Computed values

We ran r2SCAN on a Bi dopant on a Mg site in Cd3Mg2Se2Te3 (I-4m2) (1-in-6 replacement) and found that its net spin moment of the cell is 1 μB and its largest spin moment on one atom is 0.362 μB.
When Pb substituting for Ag in HfCo4Ag (F-43m) (1 in 4) is calculated with r2SCAN, the substitution energy is 0.32 eV.
We ran PBEsol0 on AlIn6PAs6 (Imm2) and found that its calculated widest gap near the Fermi level is 1.390 eV and its calculated gap between filled and empty levels is 1.390 eV.
We ran r2SCAN+D4 on a Rb dopant on a Ba site in MgBaB2O5 (C2) (1-in-6 replacement) and found that its net spin moment of the cell is 1 μB and its largest spin moment on one atom is 0.075 μB.
When a neutral K vacancy in TlKTeSe4 (Cm) (vs. pure elements, 28 atoms/cell) is calculated with PBEsol, the formation energy is 2.81 eV.
When TiBr2I (Ama2) is calculated with r2SCAN+D3(BJ), the formation energy is -1.48 eV/atom.
We ran PET-OMat-S (machine-learned potential) on Zn2AuInNi4 (Cmmm) and found that its volume is 13.5 Å³/atom.
When the (110) facet of RuTa2 (P4/mmm) (9.0 Å thick film) is calculated with HSE06, the work function is 4.53 eV.
We ran HISS on Y substituting for Ca in Ca2Pd3Zn (R-3m) (1 in 8) and found that its density of states within about 0.4 eV of the Fermi level is 0.284 states/eV per atom.
We ran vdW-DF-cx on the (110) facet of Ni5Pt4Mn (P4/m) (8.4 Å thick film) and found that its net magnetic moment is 0.75 μB/atom.
We ran PBEsol on ScZr2Al (P4/mmm) and found that its density of states within about 0.4 eV of the Fermi level is 0.945 states/eV per atom.
When the (10-10) facet of Ga2PdHf6 (P-62m) (13.5 Å thick film) is calculated with SevenNet-l3i5 (machine-learned potential), the surface energy is 1.32 J/m2.
When BiInAu4Sb2 (I4/mmm) is calculated with LDA, the density of states within about 0.4 eV of the Fermi level is 0.454 states/eV per atom.
When the (100) surface of CrPd4Au4 (I4/mmm) (8.4 Å film) is calculated with PBEsol+DMFT (remark: not the ground state), the largest lasting moment of a d shell in the paramagnet is 4.455 μB and the largest instantaneous moment of a d shell is 4.523 μB.
We ran r2SCAN+D3(BJ) on a nanosheet of Sn2CaS5 (Pmmn) (layer count 1) and found that its formation energy is -0.92 eV/atom.
We ran HSE06 on a Se dopant on a Ge site in chalcopyrite cadmium germanium arsenide (25% Se-doped) and found that its calculated gap between filled and empty levels is 0.000 eV.
When the (110) facet of Ge2SnTe4 (C2/m) (11.6 Å thick film) is calculated with r2SCAN+SOC, the calculated band gap is 0.00 eV.
We ran r2SCAN+D3(BJ) on a nanosheet of V2PtSe6 (C2/m) (2 monolayers) and found that its density of states within about 0.2 eV of the Fermi level is 0.330 states/eV per atom, its spin polarisation near the Fermi level is 50.43 % and its largest spin moment on one atom is 1.356 μB.
We ran PET-OMat-S (machine-learned potential) on B27 iron monoboride and found that its formation energy is -0.37 eV/atom. In experiments on it, the formation enthalpy is -71.2 kJ/mol (powder, 298 K).
When AlNi4 (I4/m) is calculated with LDA (remark: doubtful: it includes the strain energy of another functional's geometry), the formation energy is -0.36 eV/atom.
When Co4FeCr (P-1) is calculated with PBEsol (remark: doubtful), the mean distance from Fe to its 12 nearest neighbours is 2.433 Å.
We ran r2SCAN+D3(BJ)-ATM on a Na dopant on a Ca site in calcium thiosilicate (Fddd) (1-in-8 replacement) (remark: doubtful: it includes the strain energy of another functional's geometry) and found that its substitution energy is 3.58 eV.
When the (110) facet of dicopper tin trisulfide (Cmc2_1) (11.4 Å thick film) is calculated with MACE-MPA-0+D3(BJ) (machine-learned potential), the surface energy is 0.71 J/m2.
When LiSrP (P4/nmm) is calculated with HSE06, the calculated widest gap near the Fermi level is 1.565 eV and the calculated gap between filled and empty levels is 1.565 eV.